DFT results

compound & symmetry & system & functional & result & expt. \\
\hline
GeSi$_3$C$_3$Sn & Cm & +2.25% (001) biaxial strain, out-of-plane dimension fixed & PBEsol & density of states within about 0.2 eV of the Fermi level 0.127 states/eV per atom; energy relative to the unstrained cell 14.04 meV/atom; mean in-plane stress, positive in tension 6.819 GPa & - \\
bcc Mo & - & - & AM05 & volume 15.3 Å³/atom & volume = 15.57 Å³/atom (diffraction) \\
MnCo$_2$ & P$\bar{3}$m1 & under 7.5 GPa pressure & r2SCAN & density of states within about 0.2 eV of the Fermi level 1.439 states/eV per atom; mean Fermi velocity 3.068 10⁵ m/s & - \\
HfCoVSi2 & I-4m2 & - & TPSS & net magnetic moment 0.37 μB/atom & - \\
SnGe$_3$Si$_2$N$_8$ & Imm2 & biaxially strained by +2% in the (001) plane & HSE06@PBE & calculated smallest direct gap 3.187 eV & - \\
Ba$_3$BPO$_7$ & P6$_3$mc & uniaxial strain ε = -1.5% along [0001] & r2SCAN & volume 16.0 Å³/atom & - \\
MoCoSi & F$\bar{4}$3m & - & LDA & calculated band gap 0.00 eV & - \\
CoCl$_2$ & - & nanosheet, +0.75% uniaxial strain along the shortest lattice vector & PW91 & largest spin moment on one atom 2.514 μB; energy relative to the unstrained cell 0.180 meV/atom; uniaxial stress, positive in tension 0.212 N/m & - \\